Simulation summary

With SevenNet-0 (machine-learned potential), we obtain for BaSrRu2O6 (Imm2) (biaxial ε_∥ = +0.5%, (001) plane) a cell volume per atom of 13.1 A^3/atom.

With PET-MAD-S 1.6 (machine-learned potential), we obtain for ScAuGe (P6_3mc) a cell volume per atom of 18.7 A^3/atom. In experiments on ScAuGe (P63mc), the volume is 18.34 Å³/atom (diffraction).

Calculations on Ga2Al2PAs3 (Cm) with MACE-MPA-0 (machine-learned potential) yield a cell volume per atom of 22.8 A^3/atom.

Calculations on SnGe (P3m1) (+1% biaxial strain in the (0001) plane) with LDA yield a cell volume per atom of 28.6 A^3/atom.

Calculations on BaWO3 (Pm-3m) with r2SCAN yield a cell volume per atom of 13.3 A^3/atom.

Calculations on Sn2SiGeO8 (Cmmm) (at 2 GPa) with PBEsol yield a cell volume per atom of 10.2 A^3/atom.

With PBE+D3(BJ), we obtain for InTe (indium monotelluride) (C2/m) (biaxial ε_∥ = +0.75%, (001) plane) a cell volume per atom of 30.5 A^3/atom. As measured, unstrained InTe (Fm-3m) has a volume of 29.22 Å³/atom (diffraction).

Calculations on CaTiO3 (calcium titanate) (Amm2) with PET-MAD-S 1.6 (machine-learned potential) yield a cell volume per atom of 11.6 A^3/atom. In the lab, CaTiO3 (Pnma) shows a volume of 11.18 Å³/atom (298 K, diffraction).

With rev-vdW-DF2, we obtain for Mo2S3Se (P2_1/m) (biaxial ε_∥ = -1.2%, (001) plane) a cell volume per atom of 18.2 A^3/atom.

Calculations on HfNbN2 (P-6m2) with PBE yield a cell volume per atom of 11.5 A^3/atom.

Calculations on cubic potassium niobate (biaxial ε_∥ = +3%, (001) plane) with PBEsol yield a cell volume per atom of 13.2 A^3/atom. Experimentally, unstrained KNbO3 (P4mm) has a volume of 12.98 Å³/atom (diffraction).

With PBE, we obtain for Cd2BiBr (P-6m2) a cell volume per atom of 30.5 A^3/atom.

With MS2, we obtain for cubic lead titanate (Pm-3m) a cell volume per atom of 12.1 A^3/atom. Experimentally, PbTiO3 (P4mm) has a volume of 12.68 Å³/atom (298 K, diffraction).

Calculations on Cs2PNO6 (Pm) (-1% biaxial strain in the (100) plane) with PBEsol yield a cell volume per atom of 22.2 A^3/atom.

Calculations on RhCuAl4 (P4/mmm) (under an applied pressure of 6 GPa) with MACE-MPA-0 (machine-learned potential) yield a cell volume per atom of 15.8 A^3/atom.

With GFN1-xTB (tight binding), we obtain for germanium-IV a cell volume per atom of 22.6 A^3/atom. Experiment gives Ge (Fd-3m) a volume of 22.63 Å³/atom (diffraction).